CsVP2S7 (C2) was studied in r2SCAN+D3(BJ), where its largest local magnetic moment (spin contribution) equals 1.805 μ_B.
Within EV93, a (100) surface slab of gadolinium vanadate (GdVO4) (slab thickness of about 7 Å) is found to have a largest local magnetic moment (spin contribution) of 6.754 μ_B.
Within PBEsol+SOC, orthorhombic MgVO3 (Cmcm) is found to have a largest local magnetic moment (spin contribution) of 0.994 μ_B and a maximum absolute m_orb over all atomic sites of 0.024 μ_B.
orthorhombic HfTi2VO8 (001) (Immm) (film 9.9 angstroms in thickness) was studied in HISS, where its largest local magnetic moment (spin contribution) equals 0.861 μ_B.
Within DFT-r2SCAN, the (001) surface of VNbO4 (I41/a) (10.1 Å film) is found to have a largest local magnetic moment (spin contribution) of 1.618 μ_B.
lacunar spinel V4GaSe8 (001) (F-43m) (film 15.1 angstroms in thickness) was studied in DFT-HSE06, where its largest local magnetic moment (spin contribution) equals 2.039 μ_B.
Within DFT-HSE06, Se substituting for As in CaMn2As2 (P-3m1) (1 in 12) (remark: doubtful) is found to have a largest local magnetic moment (spin contribution) of 4.365 μ_B.
tetragonal NiNbO4 (I41md) was studied in DFT-HSE06, where its largest local magnetic moment (spin contribution) equals 1.032 μ_B.
Within DFT-HSE06, molybdenum substituting for niobium (Mo_Nb) in tetragonal KNaLaNbO5 (P4/nmm) (1 out of 4) (remark: doubtful: differences from other cells or methods may come from unequal k-meshes, smearings or other settings) is found to have a largest local magnetic moment (spin contribution) of 0.523 μ_B.
Na substituting for Ca in SrCaGe (F-43m) (1 in 8) was studied in DFT-r2SCAN, where its largest local magnetic moment (spin contribution) equals 0.070 μ_B.
A sheet of NpI3 (Cmcm) (1 layer) was studied in rVV10+SOC, where its largest local magnetic moment (spin contribution) equals 3.711 μ_B and its maximum absolute m_orb over all atomic sites equals 3.068 μ_B.
rhombohedral Li2ReO3 (R-3c) was studied in HSE12, where its largest local magnetic moment (spin contribution) equals 1.863 μ_B.
A (110) surface slab of CrZn4 (approx. thickness: 13 Å, orientation: {210} (parent cubic basis)) was studied in DFT-HSE06 (remark: doubtful: the result may have an error that comes from the set-up or the analysis), where its largest local magnetic moment (spin contribution) equals 3.854 μ_B.
Within DFT-r2SCAN, rhombohedral BaFe2P2O8 (R-3) is found to have a largest local magnetic moment (spin contribution) of 3.591 μ_B. Experimentally, it has an ordered moment of 5 μB (for Fe, powder neutron diffraction).
tetragonal Sr2Fe2OSe2F2 (I4/mmm) was studied in DFT-r2SCAN, where its largest local magnetic moment (spin contribution) equals 3.435 μ_B.
trigonal SrCoAsO6 (11-20) (P312) (film 4.9 angstroms in thickness) was studied in PBEsol+U, where its largest local magnetic moment (spin contribution) equals 1.300 μ_B.
Within TASK, orthorhombic gadolinium trifluoride (GdF3) (Pnma) is found to have a largest local magnetic moment (spin contribution) of 6.757 μ_B.
monoclinic Mn2Sn3O8 (C2/m) was studied in DFT-r2SCAN, where its largest local magnetic moment (spin contribution) equals 4.292 μ_B.
Within DFT-r2SCAN, hexagonal CsVI3 (10-10) (P63/mmc) (film 20.7 angstroms in thickness) (remark: not the ground state) is found to have a largest local magnetic moment (spin contribution) of 2.796 μ_B.
cubic HfCrFeAl (F-43m) was studied in DFT (LDA), where its largest local magnetic moment (spin contribution) equals 2.565 μ_B.
tetragonal LiFeCl4 (100) (I-4) (film 11.1 angstroms in thickness) was studied in HSE03, where its largest local magnetic moment (spin contribution) equals 4.005 μ_B.
Within DFT-PBEsol, PdSi15O32 (P1) is found to have a largest local magnetic moment (spin contribution) of 0.715 μ_B.
Within r2SCAN+rVV10, a 2D sheet of monoclinic chromium thiophosphate (CrPS4) (C2/m) (2L) is found to have a largest local magnetic moment (spin contribution) of 2.993 μ_B.
tetragonal Mo4AlS8 (001) (I-4m2) (film 14.5 angstroms in thickness) was studied in DFT-HSE06, where its largest local magnetic moment (spin contribution) equals 0.254 μ_B.